DFT results

* TiTa2NbCo8 (P3m1): PBEsol lattice parameter a 4.693 Å, c-axis lattice parameter 7.622 Å, density 11.13 g/cc, average nearest-neighbor distance 2.458 Å
* K3SbS4 (Cmc21): PBE lattice parameter a 10.90 Å, cell length b 11.55 Å, c-axis lattice parameter 7.825 Å, density 2.476 g/cc, average nearest-neighbor distance 2.690 Å, minimum first-shell distance around S 2.368 Å [measured: a = 10.731, b = 11.279, c = 7.709 Å (powder, 295 K, synchrotron X-ray diffraction, on the paper's own axes)]
* In2GaAlO6 (R3): PBEsol lattice parameter a 5.177 Å, c-axis lattice parameter 14.05 Å, density 6.451 g/cc, average nearest-neighbor distance 1.964 Å, minimum first-shell distance around Ga 1.954 Å, longest Ga bond length in the first coordination shell 2.071 Å
* Si2C (P3m1), at p = 4 GPa: PBEsol lattice parameter a 3.024 Å, c-axis lattice parameter 18.56 Å, density 3.080 g/cc, average nearest-neighbor distance 1.970 Å, minimum first-shell distance around Si 1.858 Å, longest Si bond length in the first coordination shell 2.520 Å
* Cd4Zn4S7Se (P3m1): PBE lattice parameter a 4.034 Å, c-axis lattice parameter 26.64 Å, density 4.486 g/cc, average nearest-neighbor distance 2.442 Å
* Ni2AuAlSb2 (R3m), -3.6% biaxial strain in the (0001) plane: PBEsol lattice parameter a 4.011 Å, c-axis lattice parameter 22.05 Å, density 9.485 g/cc, average nearest-neighbor distance 2.505 Å, minimum first-shell distance around Sb 2.454 Å, longest Sb bond length in the first coordination shell 3.013 Å
* HfGeO4 (Pmn21), (001) biaxial strain, ε = -1.6%: PBEsol lattice parameter a 3.772 Å, cell length b 6.050 Å, c-axis lattice parameter 9.237 Å, density 4.964 g/cc, average nearest-neighbor distance 1.825 Å, minimum first-shell distance around Hf 1.910 Å
* Ni2GeSi (Pmn21), (001) biaxial strain, ε = -1.5%: PBE lattice parameter a 3.344 Å, cell length b 5.261 Å, c-axis lattice parameter 5.832 Å, density 7.061 g/cc, average nearest-neighbor distance 2.315 Å, minimum first-shell distance around Ge 2.355 Å
* Ce3Al (Pm-3m): LDA lattice parameter a 4.514 Å, density 8.073 g/cc, average nearest-neighbor distance 3.192 Å [measured: Ce3Al (hexagonal, P63/mmc): density 6.342 g/cm³ (X-ray density)]
* Ga2Al2GeO8 (C2/m), -1.2% uniaxial strain along [001]: PBE lattice parameter a 12.22 Å, cell length b 3.012 Å, c-axis lattice parameter 9.268 Å, density 4.638 g/cc, average nearest-neighbor distance 1.823 Å, minimum first-shell distance around O 1.766 Å
* PtNi3Si4 (Cmc21): PBE lattice parameter a 6.816 Å, cell length b 11.53 Å, c-axis lattice parameter 5.317 Å, density 7.685 g/cc, average nearest-neighbor distance 2.323 Å, minimum first-shell distance around Ni 2.306 Å
* IrCuAl2 (P63mc), under uniaxial strain of -1.2% in the [1-100] direction: PBEsol lattice parameter a 4.118 Å, c-axis lattice parameter 7.766 Å, density 8.951 g/cc, average nearest-neighbor distance 2.483 Å, minimum first-shell distance around Cu 2.527 Å, longest Cu bond length in the first coordination shell 2.743 Å
* HfSnS4, 2D form, uniaxial strain of +3% parallel to the shortest primitive vector: PBEsol lattice parameter a 3.721 Å, cell length b 6.294 Å, average nearest-neighbor distance 2.561 Å, vertical height h between the lowest and highest atoms 2.896 Å, minimum first-shell distance around S 2.554 Å, longest S bond length in the first coordination shell 2.594 Å
* Mg2PbSbBr3 (P4/mmm), at p = 0.5 GPa: LDA lattice parameter a 5.744 Å, c-axis lattice parameter 5.932 Å, density 5.236 g/cc, average nearest-neighbor distance 2.872 Å, minimum first-shell distance around Mg 2.872 Å, longest Mg bond length in the first coordination shell 2.966 Å
* CuTlO2 (P4/mmm), at p = 12 GPa: PBE lattice parameter a 3.913 Å, c-axis lattice parameter 3.179 Å, density 10.23 g/cc, average nearest-neighbor distance 2.097 Å, Tl-site bond length averaged over the 8 nearest neighbours 2.521 Å
* Sc2TiBiO6 (R3): PBE lattice parameter a 5.500 Å, c-axis lattice parameter 14.56 Å, density 5.780 g/cc, average nearest-neighbor distance 2.056 Å
* TaTiN2 (Imm2): PBE lattice parameter a 2.931 Å, cell length b 5.601 Å, c-axis lattice parameter 5.068 Å, density 10.25 g/cc, average nearest-neighbor distance 2.192 Å, minimum first-shell distance around Ta 2.191 Å
* MoRu (P-6m2), (0001) biaxial strain, ε = +2.4%: PBEsol lattice parameter a 2.805 Å, c-axis lattice parameter 4.332 Å, density 11.09 g/cc, average nearest-neighbor distance 2.705 Å, minimum first-shell distance around Ru 2.705 Å, longest Ru bond length in the first coordination shell 2.805 Å
* La3Ag3Si2Ge (P-6), (0001) biaxial strain, ε = +0.5%: r²SCAN lattice parameter a 7.422 Å, c-axis lattice parameter 4.378 Å, density 6.909 g/cc, average nearest-neighbor distance 2.921 Å, minimum first-shell distance around Si 2.835 Å, longest Si bond length in the first coordination shell 3.128 Å
* Ti2Se3Te (P3m1), (0001) biaxial strain, ε = -1%: PBE+D3(BJ) lattice parameter a 3.457 Å, c-axis lattice parameter 12.79 Å, density 5.775 g/cc, average nearest-neighbor distance 2.586 Å, minimum first-shell distance around Ti 2.512 Å, longest Ti bond length in the first coordination shell 2.799 Å
* DyMn2C2 (Fddd): PBE lattice parameter a 6.191 Å, cell length b 8.348 Å, c-axis lattice parameter 8.908 Å
* Hf6CN5 (P-3m1), -1% uniaxial strain along [1-100]: r²SCAN lattice parameter a 3.187 Å, c-axis lattice parameter 15.71 Å, density 13.76 g/cc, average nearest-neighbor distance 2.247 Å, minimum first-shell distance around Hf 2.239 Å, longest Hf bond length in the first coordination shell 2.311 Å
* VCuO4 (Imma), +3% uniaxial strain along [001]: r²SCAN lattice parameter a 5.602 Å, cell length b 6.128 Å, c-axis lattice parameter 7.762 Å, density 4.449 g/cc, average nearest-neighbor distance 1.755 Å, minimum first-shell distance around V 1.671 Å
* Ag2InGaTe4 (Ama2), (001) biaxial strain, ε = -2%: PBE lattice parameter a 8.962 Å, cell length b 8.935 Å, c-axis lattice parameter 13.26 Å, density 5.696 g/cc, average nearest-neighbor distance 2.719 Å, minimum first-shell distance around Te 2.683 Å
* YScSi2O7 (C2), (001) biaxial strain, ε = -1%: PBE lattice parameter a 6.683 Å, cell length b 8.688 Å, c-axis lattice parameter 4.779 Å, density 3.690 g/cc, average nearest-neighbor distance 1.737 Å, minimum first-shell distance around Si 1.636 Å
* Ta2AsP (Imm2), (100) biaxial strain, ε = +1.6%: PBEsol lattice parameter a 3.307 Å, cell length b 3.444 Å, c-axis lattice parameter 11.64 Å, density 11.72 g/cc, average nearest-neighbor distance 2.548 Å, minimum first-shell distance around Ta 2.518 Å
* Bi2CdS4 (I-42d), at p = 2 GPa: PBE lattice parameter a 9.420 Å, c-axis lattice parameter 8.153 Å, density 6.047 g/cc, average nearest-neighbor distance 2.631 Å, minimum first-shell distance around Cd 2.599 Å, longest Cd bond length in the first coordination shell 2.599 Å
* K2MgHfO4 (C2/m), under uniaxial strain of +1% in the [001] direction: PBEsol lattice parameter a 12.21 Å, cell length b 3.187 Å, c-axis lattice parameter 5.588 Å, density 5.327 g/cc, average nearest-neighbor distance 2.243 Å, minimum first-shell distance around K 2.663 Å
* Au5Cu3Sn8 (C2/m), (001) biaxial strain, ε = -0.75%: r²SCAN lattice parameter a 12.91 Å, cell length b 4.261 Å, c-axis lattice parameter 13.10 Å, density 10.44 g/cc, average nearest-neighbor distance 2.689 Å, minimum first-shell distance around Cu 2.602 Å
* Mo4SSe6Te (Pm), under uniaxial strain of +4.5% in the [010] direction: PBE+D3(BJ) lattice parameter a 5.629 Å, cell length b 3.437 Å, c-axis lattice parameter 12.72 Å, density 6.862 g/cc, average nearest-neighbor distance 2.504 Å, minimum first-shell distance around S 2.388 Å
* PrV3Cr (Pbcm): PBE lattice parameter a 14.84 Å, cell length b 5.305 Å, c-axis lattice parameter 4.680 Å
* K2MgCrF6 (I4/mmm), at p = 2.5 GPa: PBE lattice parameter a 5.630 Å, c-axis lattice parameter 8.698 Å, density 3.235 g/cc, average nearest-neighbor distance 2.145 Å, minimum first-shell distance around Mg 1.963 Å, longest Mg bond length in the first coordination shell 1.998 Å